Bi2Sb2SeSTe4 [P2/m] by LDA => volume 29 Å³ per atom
Ta2Ti3Ge [R-3m] by GGA-PBEsol => volume 16 Å³ per atom
Ta2InAl [I-4m2] by SCAN => volume 18 Å³ per atom
MgY3C [Pm-3m], +2% uniaxial strain along [110] by r2SCAN-L => volume 25 Å³ per atom
Cu3AsTe4 [I-42m], uniaxial strain ε = +1% along [100] by r²SCAN => volume 27 Å³ per atom
MnGaGe [P4/nmm], -2.4% uniaxial strain along [100] by r²SCAN => volume 16 Å³ per atom
CuGe2As3 [Cc] by GGA-PBEsol => volume 22 Å³ per atom
GeSi7 [Cm], -1.6% biaxial strain in the (001) plane by PET-OMAD-S (machine-learned potential) => volume 20 Å³ per atom
MgHfO3 [R3c] by TPSS => volume 11 Å³ per atom
Sc2NbB6 [P6/mmm] by r2SCAN+rVV10 => volume 10 Å³ per atom
NbO [Pm-3m], (110) biaxial strain, ε = +2% by HSE => volume 13 Å³ per atom; vs experimental value: unstrained NbO (Pm-3m): volume 12.44 Å³/atom (diffraction)
Ba3CaTe4 [Cmmm] by r2SCAN+D3(BJ) => volume 40 Å³ per atom
RuRh4Ga5 [P4/mmm] by optB88-vdW => volume 14 Å³ per atom
Cs2Cd2SSe2 [C2/m] by SevenNet-0+D3(BJ) (machine-learned potential) => volume 33 Å³ per atom
CaPb4S5 [I4/m] by PET-OMat-S (machine-learned potential) => volume 26 Å³ per atom
Ni2PdIn [P4/mmm] by HSE (remark: doubtful: it relaxed to a cell whose proportions differ from the given one's by over 8%) => volume 15 Å³ per atom